Simulation summary

Task: estimate the DFT-HSE06 result for LaYFe2CSi2 in Cm (ε_[010] = -1.2%, uniaxial).
Answer: volume 16.1 Å³/atom

Q: What does DFT-PBEsol give for NbAs in I41md?
A: The volume is 17.1 Å³/atom.
Experimentally, NbAs (I41md) has a volume of 17.39 Å³/atom (diffraction).

Task: estimate the PET-OMat-S (machine-learned potential) result for Ni3Cu7 in C2/m (+2% equibiaxial strain in (010)).
Answer: volume 11.5 Å³/atom

Q: What does PET-OMat-S (machine-learned potential) give for Ir2Rh4Al3Cd3 in Pmmm?
A: The volume is 15.3 Å³/atom.

Q: What does DFT-PBEsol give for NbPd in P4/nmm?
A: The volume is 16.2 Å³/atom.

Q: What does DFT (LDA) give for Ni2FeCo in I-4m2?
A: The volume is 10.2 Å³/atom.

Q: What does PET-OMAD-S (machine-learned potential) give for TiNbSn2As2 in P4mm?
A: The volume is 19.4 Å³/atom.

Task: estimate the DFT-r2SCAN result for Pb3Cu2Zn2P4 in P-3m1.
Answer: volume 20.1 Å³/atom

Task: estimate the DFT-PBEsol result for CaZn2O3 in P3m1.
Answer: volume 13.5 Å³/atom

Task: estimate the PET-OMat-S (machine-learned potential) result for VRu8 in I4/mmm.
Answer: volume 13.8 Å³/atom

Q: What does DFT-r2SCAN give for Ti2NbVSi4 in Pmmm (-3% equibiaxial strain in (010))?
A: The volume is 13.9 Å³/atom.

Task: estimate the PET-OMat-S (machine-learned potential) result for AuAgS4 in P2/c.
Answer: volume 21.7 Å³/atom

Task: estimate the DFT-HSE06 result for Sc2C in P-3m1 (-1.5% equibiaxial strain in (0001)).
Answer: volume 17.5 Å³/atom

Task: estimate the N12 result for SrCaAg2AsP in P-3m1.
Answer: volume 21.8 Å³/atom

Q: What does DFT-PBEsol give for Mn8Al in I4/mmm?
A: The volume is 10.8 Å³/atom.

Task: estimate the DFT (LDA) result for RuNiCu in Imm2.
Answer: volume 11.5 Å³/atom

Task: estimate the r2SCAN+D3(BJ)-ATM result for Y6In3O2 in I4/mmm.
Answer: volume 24.4 Å³/atom

Task: estimate the GFN1-xTB (tight binding) result for TiVN2 in R-3m (ε_[11-20] = -1.2%, uniaxial).
Answer: volume 8.3 Å³/atom

Task: estimate the DFT-PBEsol result for post-aragonite CaCO3 (at 8 GPa).
Answer: volume 9.5 Å³/atom
As measured, CaCO3 (R-3c) at ambient pressure has a volume of 12.29 Å³/atom (298 K, diffraction).

Q: What does DFT-r2SCAN give for TiMo7 in Cmmm (-3% equibiaxial strain in (100))?
A: The volume is 15.1 Å³/atom.

Task: estimate the SevenNet-0 (machine-learned potential) result for SrRhBr6 in R-3m.
Answer: volume 35.0 Å³/atom

Q: What does PET-OMAD-S (machine-learned potential) give for BaMg6Li2Au2 in Amm2?
A: The volume is 22.8 Å³/atom.

Q: What does PET-OMat-S (machine-learned potential) give for Sn13C in I-4m2?
A: The volume is 33.3 Å³/atom.

Task: estimate the DFT-r2SCAN result for Nb2WAl in P4/mmm.
Answer: volume 16.9 Å³/atom